[PET-MAD-S 1.6 (machine-learned potential)] Ca2MgF6 in P-3m1: elastic stiffness constant C44 = 62.52 GPa, Poisson's ratio (Voigt–Reuss–Hill average) = 0.328, aggregate compressional wave velocity V_P = 6.515 km/s, transverse acoustic velocity v_T in polycrystalline form = 3.298 km/s, Θ_D (elastic) = 476.8 K
[optB88-vdW] bcc Mo: elastic stiffness constant C44 = 97.08 GPa, Poisson's ratio (Voigt–Reuss–Hill average) = 0.309, aggregate compressional wave velocity V_P = 6.423 km/s, transverse acoustic velocity v_T in polycrystalline form = 3.379 km/s, Θ_D (elastic) = 448.1 K; vs experimental value: C44 = 110 GPa (single crystal, 293 K, ultrasonic), Poisson's ratio = 0.293 (fiber), longitudinal speed of sound = 6.25 km/s (polycrystal, 295 K), transverse speed of sound = 3350 m/s (bcc), Debye temperature = 450 K (compiled low-temperature limit)
[PET-OMat-S (machine-learned potential)] TeO2Se in P4/mmm: elastic stiffness constant C44 = 12.48 GPa, Poisson's ratio (Voigt–Reuss–Hill average) = 0.226
[SevenNet-l3i5 (machine-learned potential)] Pb3SnTi2O9 in P4mm: elastic stiffness constant C44 = 4.33 GPa
[MACE-MPA-0 (machine-learned potential)] Ge2Si3C3Sn2 in R3m: elastic stiffness constant C44 = 32.07 GPa
[PBEsol] Pd in Fm-3m: elastic stiffness constant C44 = 79.54 GPa, Poisson's ratio (Voigt–Reuss–Hill average) = 0.377, aggregate compressional wave velocity V_P = 4.801 km/s, transverse acoustic velocity v_T in polycrystalline form = 2.131 km/s, Θ_D (elastic) = 292.9 K; vs experimental value: C44 = 71.73 GPa (fcc, single crystal, 300 K, adiabatic), Poisson's ratio = 0.39 (fcc), longitudinal speed of sound = 4540 m/s, or 4.54 km/s (fcc, 293 K), transverse speed of sound = 1900 m/s, or 1.9 km/s (fcc), Debye temperature = 275 K (fcc, 298 K, calorimetric)
[Stillinger-Weber (force field)] CdZn5Se3Te3 in P3m1: elastic stiffness constant C44 = 24.12 GPa, Poisson's ratio (Voigt–Reuss–Hill average) = 0.318, aggregate compressional wave velocity V_P = 4.335 km/s, transverse acoustic velocity v_T in polycrystalline form = 2.240 km/s, Θ_D (elastic) = 251.1 K
[SevenNet-l3i5 (machine-learned potential)] Mg3ScGaO6 in R3m: elastic stiffness constant C44 = 56.78 GPa, Poisson's ratio (Voigt–Reuss–Hill average) = 0.316, aggregate compressional wave velocity V_P = 7.671 km/s, transverse acoustic velocity v_T in polycrystalline form = 3.979 km/s, Θ_D (elastic) = 581.5 K
[SevenNet-0 (machine-learned potential)] Cd2HgZnTe4 in P3m1: elastic stiffness constant C44 = 9.34 GPa, Poisson's ratio (Voigt–Reuss–Hill average) = 0.367, aggregate compressional wave velocity V_P = 2.865 km/s, transverse acoustic velocity v_T in polycrystalline form = 1.313 km/s, Θ_D (elastic) = 135.0 K
[optB88-vdW] Fe in Fm-3m (remark: doubtful): elastic stiffness constant C44 = 240.6 GPa, Poisson's ratio (Voigt–Reuss–Hill average) = 0.249, aggregate compressional wave velocity V_P = 7.582 km/s, transverse acoustic velocity v_T in polycrystalline form = 4.382 km/s, Θ_D (elastic) = 666.9 K; vs experimental value: Fe (Im-3m): transverse speed of sound = 3.29 km/s (298 K, isotropic medium value); Fe (phase not stated): longitudinal speed of sound = 5950 m/s (polycrystal, 293 K, isotropic, unbounded solid), Debye temperature = 477 K (from elastic constants, 0 K limit); Fe (α, Im-3m): Poisson's ratio = 0.29 (298 K)
[PET-OMat-S (machine-learned potential)] MgSiN2 in P3m1: elastic stiffness constant C44 = 65.20 GPa, Poisson's ratio (Voigt–Reuss–Hill average) = 0.255, aggregate compressional wave velocity V_P = 9.268 km/s, transverse acoustic velocity v_T in polycrystalline form = 5.317 km/s, Θ_D (elastic) = 788.3 K; vs experimental value: MgSiN2 (Pna21): Poisson's ratio = 0.237 (ceramic), longitudinal speed of sound = 10.33 km/s (polycrystal), transverse speed of sound = 5.99 km/s (polycrystal), Debye temperature = 900 K (polycrystal, from elastic constants)
[PBE] B2 ScAl in Pm-3m: elastic stiffness constant C44 = 88.82 GPa, Poisson's ratio (Voigt–Reuss–Hill average) = 0.272
[SevenNet-l3i5 (machine-learned potential)] Rb2Zr2O5 in P4/mmm: elastic stiffness constant C44 = 35.54 GPa, Poisson's ratio (Voigt–Reuss–Hill average) = 0.316, aggregate compressional wave velocity V_P = 5.418 km/s, transverse acoustic velocity v_T in polycrystalline form = 2.810 km/s, Θ_D (elastic) = 361.7 K
[PBEsol] Ta3Nb in Fm-3m: elastic stiffness constant C44 = 63.07 GPa, Poisson's ratio (Voigt–Reuss–Hill average) = 0.362, aggregate compressional wave velocity V_P = 4.369 km/s, transverse acoustic velocity v_T in polycrystalline form = 2.029 km/s, Θ_D (elastic) = 261.5 K; vs experimental value: Nb0.25Ta0.75 (alloy, Im-3m): Debye temperature = 260 K
[SevenNet-0 (machine-learned potential)] LiNbO3-type LiTaO3: elastic stiffness constant C44 = 74.83 GPa; vs experimental value: C44 = 94 GPa (single crystal, 298 K)
[r2SCAN+rVV10] ReAl in P4/mmm, with the lattice vectors of MnAl: elastic stiffness constant C44 = 169.9 GPa
[PET-OMat-S (machine-learned potential)] Cd4SnSe5 in I4/mmm: elastic stiffness constant C44 = 23.22 GPa, Poisson's ratio (Voigt–Reuss–Hill average) = 0.288, aggregate compressional wave velocity V_P = 3.732 km/s, transverse acoustic velocity v_T in polycrystalline form = 2.035 km/s, Θ_D (elastic) = 232.7 K
[PET-OMAD-S (machine-learned potential)] MgSnN2 in R3m: elastic stiffness constant C44 = 45.37 GPa, Poisson's ratio (Voigt–Reuss–Hill average) = 0.297, aggregate compressional wave velocity V_P = 6.206 km/s, transverse acoustic velocity v_T in polycrystalline form = 3.334 km/s, Θ_D (elastic) = 459.1 K
[PBE] WZ InAs: elastic stiffness constant C44 = 20.52 GPa, Poisson's ratio (Voigt–Reuss–Hill average) = 0.282, hardness (Vickers, empirical estimate) = 3.697 GPa, aggregate compressional wave velocity V_P = 3.917 km/s, transverse acoustic velocity v_T in polycrystalline form = 2.158 km/s, Θ_D (elastic) = 230.5 K; vs experimental value: InAs (F-43m): Poisson's ratio = 0.3, longitudinal speed of sound = 4.28 km/s, transverse speed of sound = 2.35 km/s; InAs (sphalerite, F-43m): Debye temperature = 249 K (0 K); InAs (zincblende, F-43m): Knoop hardness = 374 kgf/mm² (300 K)
[MACE-MPA-0 (machine-learned potential)] InCuTa2O6 in R32: elastic stiffness constant C44 = 34.13 GPa, Poisson's ratio (Voigt–Reuss–Hill average) = 0.318, aggregate compressional wave velocity V_P = 4.553 km/s, transverse acoustic velocity v_T in polycrystalline form = 2.352 km/s, Θ_D (elastic) = 336.5 K
[PBEsol] MoAl in R-3m: elastic stiffness constant C44 = 45.89 GPa
[PET-MAD-S 1.6 (machine-learned potential)] Pd3TeSe5 in P31m: elastic stiffness constant C44 = 30.72 GPa, Poisson's ratio (Voigt–Reuss–Hill average) = 0.224, aggregate compressional wave velocity V_P = 3.179 km/s, transverse acoustic velocity v_T in polycrystalline form = 1.897 km/s, Θ_D (elastic) = 225.1 K
[r²SCAN] face-centered cubic Cu: elastic stiffness constant C44 = 89.62 GPa, Poisson's ratio (Voigt–Reuss–Hill average) = 0.345, aggregate compressional wave velocity V_P = 5.100 km/s, transverse acoustic velocity v_T in polycrystalline form = 2.482 km/s, Θ_D (elastic) = 367.1 K; vs experimental value: C44 = 75.3 GPa (fcc, single crystal, 298 K), Poisson's ratio = 0.34 (isotropic), longitudinal speed of sound = 4.7 km/s (polycrystal, 293 K), transverse speed of sound = 2320 m/s (A1 (fcc)), Debye temperature = 343 K (low-temperature value)
[PBEsol] NbNiSi in F-43m: elastic stiffness constant C44 = 80.47 GPa, Poisson's ratio (Voigt–Reuss–Hill average) = 0.322, aggregate compressional wave velocity V_P = 6.618 km/s, transverse acoustic velocity v_T in polycrystalline form = 3.389 km/s, Θ_D (elastic) = 461.0 K